Calculated properties

crystal  space group  system  theory  remark  calculated band gap [eV]  experiment
zincite (zinc(II) oxide)  -  -  HSE06@PBE  -  2.45  band gap = 3.35 eV (wurtzite, 300 K, direct)
H2FeO2  P-3m1  sheet, 3 layers  LDA+U  doubtful: the run may have ended in a false, metastable or unconverged electronic or spin state  0.00  -
distrontium copper trioxide  Immm  (001) face, 12.7 Å thick  DFT-r2SCAN  -  0.00  bulk Sr2CuO3 (single-chain cuprate, Immm): band gap = 1.5 eV
indium monobromide  Cmcm  -  HSE06@PBE  -  1.47  band gap = 2.13 eV (single crystal, 2 K, wavelength-modulated absorption)
Nb2LiNaO6  R3  -  PBE0  -  5.34  -
GeTiO3  P4mm  -  GW (G₀W₀@PBE)  -  2.70  -
HgCdSe2  P3m1  (11-20) face, 4.4 Å thick  DFT-PBE  -  1.71  -
LiCl  -  (110) film, about 7 Å thick  HSE06@PBE  -  6.39  -
GaInSe2  Cm  2D slab, thickness of 3 layers  HSE06@PBE  -  1.75  -
Sn4SeS3Te4  -  sheet  PBE+D3(BJ)  -  0.00  -
diamond cubic elemental silicon  Fd-3m  (110) face, hydrogen-terminated film, 5.8 Å thick  DFT-HSE06  -  2.22  bulk Si (crystalline, Fd-3m): band gap = 1.1 eV
AlIn4N2Sb3  R3m  (11-20) face, 8.3 Å thick  DFT-PBEsol  doubtful: the gap is so narrow that the bands may be crossed or inverted  0.14  -
β-Ga2O3  C2/m  -  WC  -  2.11  band gap = 4.9 eV (bulk)
titanium monosilicide  Cmmm  (010) face, 22.7 Å thick  PW91  -  0.00  bulk TiSi (Pnma): band gap = 0 eV (metallic, no gap)
Pt2STe  R3m  2D slab, 1 monolayer  DFT (LDA)  -  0.00  -
Na3KSe2  P-4m2  -  B3LYP  -  3.31  -
MoW2Si6  -  (100) slab, film thickness ca. 12 Å, Miller indices {112} in the underlying tetragonal lattice, Al substitution at the outermost Si positions  DFT-PBE  -  0.00  -
chalcopyrite-type copper indium ditelluride  -  (110) face, 4.3 Å thick  DFT-HSE06  -  1.75  bulk CuInTe2 (I-42d): band gap = 0.96 eV
Mg3SrSe4  Pm-3m  -  rev-vdW-DF2  -  0.98  -
In3Ga2As5  I-4m2  (100) surface, 4.3 Å film  DFT-PBE  -  1.07  -
LN  C2/m  -  DFT-HSE06  -  5.08  LiNbO3 (R3c): optical gap = 3.7 eV (single crystal)
RuMoN2  P6_3/mmc  (11-20) face, 4.3 Å thick  DFT-PBE  -  0.00  -
MoW2O9  Cmmm  -  DFT-HSE06  -  1.23  -
NiFeB2  Amm2  (010) face, 7.3 Å thick  DFT-PBE  -  0.00  -